DFT (r2SCAN) gives LaPr<sub>15</sub>I<sub>16</sub>O<sub>80</sub> in C2 (remark: 4f moments left out) a total magnetic moment per atom of 0.00 μB per atom.

r2SCAN+rVV10 predicts that K<sub>2</sub>AuSb (potassium gold antimonide) in Cmcm has a calculated density of 5.01 g cm⁻³, a formation energy with respect to competing phases of -37 meV/atom and a cohesive energy E<sub>c</sub> of 2.70 eV/atom.

DFT (r2SCAN) predicts that BaIr<sub>2</sub>Zn<sub>2</sub> intermetallic in I4/mmm has a shear modulus of elasticity of 43 GPa and an E-modulus of 114 GPa.

DFT (r2SCAN) predicts that ZnMoTeO<sub>6</sub> in P2<sub>1</sub>2<sub>1</sub>2 has an electronic part of the relative permittivity (ε<sub>el</sub>) of 4.51.

DFT (r2SCAN) gives IrGeAs in P2<sub>1</sub>/c a bulk modulus B<sub>0</sub> of 167 GPa.

r2SCAN+rVV10 predicts that Na2O in Fm-3m has a V/N of 13.7 Å^3/atom. Experiment gives it a volume of 14.25 Å³/atom (diffraction).

DD-RSH-CAM with spin-orbit coupling predicts that CdZn<sub>4</sub>Se<sub>4</sub>S in Imm2 has a calculated electronic band gap of 2.73 eV.

HSE06+D3 predicts that chalcopyrite CuAlS2 in I-42d has a total magnetic moment per atom of 0.00 μB per atom.

r2SCAN+rVV10 predicts that beta-NaFeO2-type CdGeN<sub>2</sub> has a calculated density of 6.78 g cm⁻³, a formation energy with respect to competing phases of -29 meV/atom and a cohesive energy E<sub>c</sub> of 3.89 eV/atom.

DD-RSH-CAM with spin-orbit coupling predicts that LaSbO<sub>4</sub> in P2<sub>1</sub>/c has a calculated electronic band gap of 5.43 eV.

DFT (r2SCAN) gives LiGdMo<sub>2</sub>O<sub>8</sub> (lithium gadolinium molybdenum oxide) in P2/c a calculated density of 5.45 g cm⁻³, a formation energy with respect to competing phases of 20 meV/atom and a cohesive energy E<sub>c</sub> of 5.87 eV/atom. Measurements on LiGdMo2O8 (scheelite, I41/a) find a density of 5.25 g/cm³ (single crystal, X-ray).

r2SCANh predicts that AgCu7Ga8O16 in C2/m has a total magnetic moment per atom of 0.00 μB per atom.

r2SCAN+U gives Ba<sub>3</sub>VO<sub>6</sub> (barium vanadium oxide) in Cmc2<sub>1</sub> (remark: the magnetic order is undecided) a largest local moment of 0.51 Bohr magnetons and a J<sub>s</sub> of 0.06 T.

hybrid DFT (HSE06) predicts that WMoO6 in Amm2 has a calculated E<sub>g</sub>^dir of 3.00 eV, a calculated band-gap energy (incl. SOC) of 2.87 eV, a calculated density of 5.56 g cm⁻³ and a formation energy with respect to competing phases of 3 meV/atom.

B3LYP gives In<sub>8</sub>ZrSi<sub>7</sub>O<sub>28</sub> in Cm a heat of formation of -2.44 eV/atom.

DFT (r2SCAN) gives MnNi<sub>9</sub>Ga<sub>2</sub> intermetallic in P4/mmm a total magnetic moment per atom of 0.61 μB per atom.

r2SCAN+rVV10 predicts that ZnBe<sub>2</sub>S<sub>3</sub> (zinc beryllium sulfide) in Fdd2 has a bulk modulus B<sub>0</sub> of 92 GPa.

DFT (r2SCAN) predicts that the (11-21) face of SmAuCd intermetallic in P-62m has a r2SCAN-calculated oxygen adsorption energy ΔE_O of -2.42 eV, a r2SCAN-calculated adsorption energy E<sub>ads</sub> for OOH of 2.14 eV and a r2SCAN adsorption energy of O relative to that of OOH of -4.56 eV.

DFT (r2SCAN) gives Zr<sub>3</sub>ZnC (zirconium zinc carbide) in Pm-3m a shear modulus of elasticity of 95 GPa and an E-modulus of 233 GPa.

DFT (r2SCAN) predicts that the (010) surface of RhSi15C16 in Cm has a surface formation energy of 2.51 J/m2.

DFT (r2SCAN) gives Mg2ZnBN3 in P63/mmc a shear modulus of elasticity of 45 GPa and an E-modulus of 119 GPa.

r2SCAN+rVV10 predicts that AgMgInTe<sub>3</sub> (silver magnesium indium telluride) in C222<sub>1</sub> (elements: metals) has a formation energy E<sub>f</sub> of the most favorable swap defect between two different elements of 0.24 eV.

r2SCAN+rVV10 predicts that AgBiOS in P4/nmm has a calculated E<sub>g</sub>^dir of 1.21 eV.

r2SCANh predicts that AgZn<sub>2</sub>AlO<sub>4</sub> (silver zinc aluminum oxide) in I-42m has a calculated electronic band gap of 1.63 eV.